Simulation summary

Calculations on Ti4Ta4CrMo (space group P-1) (-1.2% biaxial strain in the (001) plane) with hybrid DFT (HSE06) yield a calculated VBM–CBM gap of 0.00 eV. Calculations on BaSrAuSb (space group F-43m) with hybrid DFT (HSE06) yield a calculated VBM–CBM gap of 0.92 eV. When Ca2Sb2O7 (orthorhombic, Imma) is measured, the band gap is 4.5 eV (powder, UV-vis diffuse reflectance). Calculations on Ca2Sb2O7 (space group No. 12) with DFT (r2SCAN) yield a calculated VBM–CBM gap of 3.14 eV. Calculations on Ba3Sr3P3ICl2 (space group Cm) (-3.6% biaxial strain in the (001) plane) with hybrid DFT (HSE06) yield a calculated VBM–CBM gap of 1.95 eV. With hybrid DFT (HSE06), we obtain for Hf5Sc3In (space group No. 42) a calculated VBM–CBM gap of 0.00 eV. Calculations on CaHfSb2 (space group Cm) with hybrid DFT (HSE06) yield a calculated VBM–CBM gap of 0.00 eV. With DFT (LDA), we obtain for Hf3Si2 (space group No. 127) ((001) in-plane biaxial strain of +1%) a calculated VBM–CBM gap of 0.00 eV. With hybrid DFT (HSE06), we obtain for ZrTaGa (space group No. 74) a calculated VBM–CBM gap of 0.00 eV.